We ran DFT-r2SCAN on C$_{2}$Mg$_{6}$O$_{7}$Ti$_{3}$ [P$\bar{3}$m1] and found that its formation energy from the elements is -2.53 eV per atom.
We ran Meep, on r2SCAN on O$_{12}$TaY$_{6}$ [R$\bar{3}$] and found that its extinction ratio of the wire-grid polariser at a wavelength of 365 nm is 0.0 dB and its transmittance of the wire-grid polariser at a wavelength of 365 nm is 96 %.
When O$_{3}$PRb [P$\bar{4}$2$_{1}$c] is calculated with DFT-r2SCAN, the volume is 16.3 Å3/atom. In the lab, O3PRb (P21/c) shows a volume of 16.50 Å³/atom (diffraction).
When Co$_{3}$O$_{9}$Pd$_{2}$ [P$\bar{1}$] is calculated with DFT-r2SCAN, the D$_{calc}$ is 6.73 g/cm^3, the energy above the lowest-energy combination of other phases is 40 meV per atom and the crystal binding energy relative to isolated atoms is 4.29 eV per atom.
When Hf$_{6}$OSn$_{2}$(111) surface [Fm$\bar{3}$m] is calculated with DFT-r2SCAN, the surface energy σ is 1.16 J/m².
When Cs2TeO3 [P-3] is calculated with DFT-r2SCAN, the calculated lowest direct bandgap is 4.03 eV.
When TiBe2C2 [P-3m1] is calculated with DFT-r2SCAN, the formation energy from the elements is -0.55 eV per atom.
We ran DFT-r2SCAN on BRe$_{2}$Rh(010) surface [Cmcm] and found that its workfunction is 4.96 eV.